- gallium(II) sulfide, 2D form: DFT (r2SCAN) E_vac − E_VBM 6.55 eV
- 1T-hafnium diselenide, 2D form, N = 4 layers: optB88-vdW E_vac − E_VBM 5.84 eV
- indium disilicate (C2/m, no. 12), (110) face, 10.4 Å thick: HSE06@PBE E_vac − E_VBM 8.68 eV
- Ga₅InSe₃Te₂S, 2D form: WC (remark: doubtful) E_vac − E_VBM 5.41 eV
- GeSiO4 (P-421m), (001) surface, 11.1 Å film: HSE06@PBE E_vac − E_VBM 7.82 eV
- ordered Sc₀.₂₅In₀.₅Al₀.₂₅N (Cm, no. 8), (010) face, 8.5 Å thick: DFT (r2SCAN) E_vac − E_VBM 4.96 eV
- NiO₈ICl (R3, no. 146), 2D form, 1-layer: rVV10 (remark: doubtful) E_vac − E_VBM 8.20 eV
- β-gallium oxide (C2/m, no. 12), (100) face, 17.9 Å thick: HSE06@PBE E_vac − E_VBM 8.39 eV
- indium gallium phosphide (InGa₂P₃) (Cmc2₁, no. 36), (110) face, 11.7 Å thick: DFT-PBE E_vac − E_VBM 5.29 eV
- ordered In₀.₅Ga₀.₅S₀.₅Te₀.₅, 2D form: rSCAN (remark: doubtful) E_vac − E_VBM 5.67 eV
- indium phosphide, (110)-oriented slab, roughly 10 angstroms thick: DFT-PBEsol E_vac − E_VBM 5.17 eV
- ordered NaCl₀.₆I₀.₄ (C2/m, no. 12), (100) face, 12.3 Å thick: DFT-PBE E_vac − E_VBM 6.67 eV
- zinc-blende CdTe (F-43m), (110) surface, 20.6 Å film: DFT-PBEsol E_vac − E_VBM 5.23 eV [experiment: ionisation energy 5.8 eV ((110) face)]
- ordered Mg₀.₅Zn₀.₅Te (P3m1, no. 156), (112̄0) face, 8.8 Å thick: WC E_vac − E_VBM 5.64 eV
- ordered Mg₀.₂₅Cd₀.₇₅O (Cm, no. 8), (010) face, 8.9 Å thick: DFT (LDA) E_vac − E_VBM 6.12 eV
- ZnBaAsF (P4/nmm, no. 129), (100) face, 6.3 Å thick: HSE06@PBE E_vac − E_VBM 3.89 eV
- Sn₂GeSe₆ (P3̄1m, no. 162), 2D form, N = 2 layers: rev-vdW-DF2 E_vac − E_VBM 6.08 eV
- CsCl-type TlI (Pm-3m), (110) surface, 14.9 Å film: SCAN E_vac − E_VBM 5.78 eV [experiment: TlI (Cmcm): ionisation energy 5.6 eV (p-type)]
- wurtzite zinc oxide, (101̄0) face, 11.2 Å thick: DFT-PBEsol E_vac − E_VBM 5.85 eV [experiment: ionisation energy 7.82 eV ((10-10) face)]
- HgTe (F-43m), (110) surface, 4.7 Å film: optB88-vdW E_vac − E_VBM 5.30 eV [experiment: HgTe (F-43m): ionisation energy 5.5 eV (photoelectric threshold)]
- InAgGe₂O₆ (R3̄, no. 148), (112̄0) face, 7.8 Å thick: DFT-PBEsol E_vac − E_VBM 6.43 eV
- Hf₃S₅Te, 2D form: DFT (r2SCAN) E_vac − E_VBM 6.16 eV
- BiSbSe₂Te, neutral Se(Te) defect (next to 2 Bi and 4 Sb) in a sheet, 20-atom host supercell: DFT (LDA) E_vac − E_VBM 5.73 eV
- hexagonal zinc telluride (P6₃mc, no. 186), (112̄0) face, 6.4 Å thick: AM05 E_vac − E_VBM 5.36 eV [experiment: ZnTe (cubic): ionisation energy 5.76 eV (298 K, photoelectric threshold)]
- ZrHfO4 (P21/m), (010) surface, 6.9 Å film: DFT-PBE E_vac − E_VBM 6.82 eV
- magnesium zinc oxide (MgZn₂O₃) (Cmc2₁, no. 36), (010) face, 17.0 Å thick: DFT (r2SCAN) E_vac − E_VBM 6.41 eV
- sodium aurate (C2/m, no. 12), (100) face, 11.9 Å thick: DFT-PBE E_vac − E_VBM 5.54 eV
- gallium aluminum arsenide (Ga₂AlAs₃) (P3m1, no. 156), (112̄0) face, 10.1 Å thick: DFT (LDA) E_vac − E_VBM 5.11 eV
- scandium indium gallium oxide (ScInGa₂O₆) (P3̄m1, no. 164), (101̄0) face, 5.7 Å thick: DFT-PBEsol E_vac − E_VBM 6.72 eV
- monoclinic zirconia (P2₁/c, no. 14), (010) face, 7.9 Å thick: DFT (r2SCAN) E_vac − E_VBM 3.80 eV
- 1T-hafnium disulfide, 2D form, N = 3 layers: DFT-PBE E_vac − E_VBM 6.54 eV
- Ta2O5 (Cmmm), (100) surface, 3.9 Å film: DFT-PBEsol E_vac − E_VBM 6.82 eV